| Crystal | Symmetry | Case | Functional | Remark | Result | lab value |
|---|---|---|---|---|---|---|
| rhombohedral Cd3 S3 Sn1 Te1 | R3m | same cell size and shape as Cd3ZnS3Te | LC-ωPBE | - | theoretical VBM–CBM gap 5.74 eV | - |
| In2Ga2AlP5 | Imm2 | - | PBEsol | - | calculated Vickers hardness (empirical relation) 6.304 GPa; longitudinal wave speed cL in a polycrystal 5.670 km s⁻¹; polycrystalline transverse sound velocity 3.178 km s⁻¹; ΘD (elastic) 375.1 K | - |
| VTe2 | P-3m1 | - | r2SCAN+SOC | - | average DOS within approximately ±0.2 eV of the Fermi level 0.746 states/eV per atom; maximum spin magnetic moment on a single atom 1.676 μB; maximum absolute local orbital moment 0.055 μB | - |
| cubic Au1 B1 C4 N4 | P-43m | - | r²SCAN | doubtful | conduction-band effective mass 2.40 m_e | - |
| triclinic Bi1 Br3 Cl3 Li2 Rb1 | P1 | (100) biaxial strain, ε = -0.5% | HSE06 | - | theoretical VBM–CBM gap 4.50 eV | - |
| monoclinic Ag2 Lu1 Se6 Sr2 Y1 | Cm | - | HSE06 | doubtful: it includes the strain energy of another functional's geometry | SrYAgSe3–SrLuAgSe3 mixing energy (C2/m endmembers as reference) -0.004 meV atom⁻¹ | - |
| NbO-type WN | - | (001) biaxial strain, ε = -2% | LAK | - | V/N 11.4 Å^3/atom | unstrained WN (P-6m2): volume = 10.23 Å³/atom (diffraction) |
| CdY2PbO6 | R3 | - | PBEsol | - | V/N 14.2 Å^3/atom | - |
| hexagonal Al1 S1 | P63/mmc | - | r2SCAN+D3(BJ) | - | V/N 21.7 Å^3/atom | - |
| tetragonal Au1 Ba2 Ca1 | P4/mmm | - | PBEsol | - | average DOS within approximately ±0.2 eV of the Fermi level 1.045 states/eV per atom; mean Fermi velocity ⟨vF⟩ 3.127 10⁵ m/s; Hill shear modulus 10.41 GPa; aggregate Young's modulus Y (VRH) 26.66 GPa; elastic constant C11 42.38 GPa; elastic constant C12 10.97 GPa | - |
| tetragonal Au1 Pd1 Sc1 | I4mm | - | PET-MAD-S 1.6 (machine-learned potential) | - | V/N 17.6 Å^3/atom | - |
| Ba2PCl | R-3m | - | PBEsol | - | V/N 34.2 Å^3/atom | volume = 35.15 Å³/atom (diffraction) |
| rhombohedral Al3 As1 Bi4 In2 | R3m | - | r²SCAN | - | density 6.213 g/cm³; avg. NN distance rNN 2.733 Å; a-axis lattice constant 4.509 Å; cell length c 55.61 Å; mean bond length between the Bi site and its 4 nearest neighbours 2.798 Å | - |
| monoclinic Al2 Co2 Cu1 | Cm | - | HSE06 | - | magnetic moment per atom 0.70 Bohr magnetons per atom | - |
| La2IrCuC | P4/mmm | - | HSE06 | - | ΔEf -0.47 eV atom⁻¹ | - |
| Heusler TiFe2Sn | Fm-3m | applied [001]–[110] shear of +1.8% | HSE06 | - | softest optical mode frequency at q = 0 (negative if unstable) 237.8 cm-1 | - |
| MgZn2O3 | P-3m1 | - | HSE06 | - | theoretical VBM–CBM gap 3.70 eV | MgZn2O3 (alloy, P63mc): band gap = 3.99 eV (film, optical transmission) |
| monoclinic Ag2 Pd3 Pt3 | P2/m | - | r2SCAN+D3(BJ) | - | average DOS within approximately ±0.4 eV of the Fermi level 1.094 states/eV per atom; Pt3Ag–Pd3Ag mixing energy (R-3m endmembers as reference) -18.74 meV atom⁻¹ | - |
| tetragonal Al3 Ru2 | I4/mmm | - | r²SCAN | - | resistivity ρ at 300 K 8.4 μΩ·cm | - |
| cubic Mg2 O1 Sc6 | Fm-3m | - | PET-OMAD-S (machine-learned potential) | - | Hill shear modulus 35.20 GPa; aggregate Young's modulus Y (VRH) 88.78 GPa; elastic constant C11 88.30 GPa; elastic constant C12 48.78 GPa; elastic constant C44 51.79 GPa; Poisson's ratio (Voigt–Reuss–Hill average) 0.261 | - |
| Heusler TiCo2Al | Fm-3m | - | PBEsol+DMFT | - | maximum PM-phase persistent d-shell moment 0.352 μB; max. d-shell μ_inst 1.582 μB; quasiparticle mass renormalization 1.675 | - |
| tetragonal Hf1 In1 Sc1 Zn1 | P4mm | - | r²SCAN | - | resistivity ρ at 300 K 52.3 μΩ·cm | - |
| hexagonal Na1 P1 Rb2 | P63/mmc | - | LDA | - | conduction-band effective mass 0.13 m_e | - |
| orthorhombic Co2 Mg6 Ni3 Rh1 | Immm | (001) biaxial strain, ε = +2% | LDA | - | average DOS within approximately ±0.4 eV of the Fermi level 0.982 states/eV per atom | - |